Q: What does HSE06 give for Rb$_{2}$BaCd$_{2}$SeS$_{3}$ in Cm, monoclinic?
A: The volume is 33 Å³ per atom.

Q: What does PBEsol give for MgY$_{2}$HfO$_{6}$ in P2$_{1}$/c, monoclinic?
A: The volume is 12 Å³ per atom.

Q: What does PBEsol give for Ga$_{2}$AlIn$_{3}$N$_{6}$ in P1, triclinic?
A: The volume is 13 Å³ per atom.

Q: What does r2SCAN give for Au2Ag3Zn6 in C2/m?
A: The volume is 16 Å³ per atom.

Q: What does PBEsol give for NbCo$_{2}$Ga in Fm-3m, cubic?
A: The volume is 13 Å³ per atom.
In experiments on it, the volume is 13.17 Å³/atom (diffraction).

Task: estimate the PBEsol result for Ti$_{3}$Ir$_{2}$CoIn$_{2}$Al in Amm2, orthorhombic.
Answer: volume 16 Å³ per atom

Task: estimate the PBEsol result for V$_{12}$Ge$_{3}$As in Fm-3, cubic.
Answer: volume 13 Å³ per atom

Task: estimate the MACE-MPA-0 (machine-learned potential) result for NaAg3ZrSe2S2 in Cmm2.
Answer: volume 27 Å³ per atom

Task: estimate the PBEsol result for ordered Zr$_{0.5}$Ti$_{0.5}$N in C2/m, monoclinic.
Answer: volume 11 Å³ per atom

Task: estimate the HSE12s result for CoCu3Ni in Cm (remark: doubtful: it relaxed to a cell whose proportions differ from the given one's by over 8%).
Answer: volume 12 Å³ per atom

Task: estimate the r2SCAN+rVV10 result for Sc2CoSiGe in C2/m.
Answer: volume 16 Å³ per atom

Q: What does PET-OMat-S (machine-learned potential) give for Sr$_{3}$Mn$_{2}$NiO$_{9}$ in P-3m1, trigonal?
A: The volume is 12 Å³ per atom.

Task: estimate the PBEsol result for VIr$_{5}$ in Cmmm, orthorhombic.
Answer: volume 14 Å³ per atom

Task: estimate the Stillinger-Weber (force field) result for Cd4SeSTe2 in Pm.
Answer: volume 30 Å³ per atom

Q: What does PBEsol give for LaReIn$_{5}$ in P4/mmm, tetragonal?
A: The volume is 24 Å³ per atom.

Q: What does HSE06 give for foordite (Nb$_{2}$SnO$_{6}$)?
A: The volume is 13 Å³ per atom.
When it is measured, the volume is 12.87 Å³/atom (diffraction).

Task: estimate the PBEsol result for Y$_{3}$LaO$_{6}$ in R-3, rhombohedral.
Answer: volume 16 Å³ per atom

Q: What does PET-MAD-S 1.6 (machine-learned potential) give for Sr$_{2}$ZnPAs in P2$_{1}$/m, monoclinic?
A: The volume is 28 Å³ per atom.

Q: What does PBEsol give for LaPdAlGaGe in C2 (remark: doubtful: it relaxed to a cell whose proportions differ from the given one's by over 8%)?
A: The volume is 19 Å³ per atom.

Q: What does HSE06 give for K2NiCl5 in I4mm?
A: The volume is 29 Å³ per atom.

Task: estimate the PBEsol result for ordered AgCd$_{2}$In$_{0.5}$Ga$_{0.5}$Se$_{4}$ in Amm2, orthorhombic.
Answer: volume 27 Å³ per atom

Task: estimate the SevenNet-l3i5 (machine-learned potential) result for Sc4TiIr5 in P4/mmm.
Answer: volume 17 Å³ per atom

Task: estimate the PET-OMat-S (machine-learned potential) result for ScZrIr$_{2}$ in P4/mmm, tetragonal.
Answer: volume 17 Å³ per atom

Q: What does optPBE-vdW give for TaNb$_{2}$MoAs$_{4}$ in P1, triclinic?
A: The volume is 18 Å³ per atom.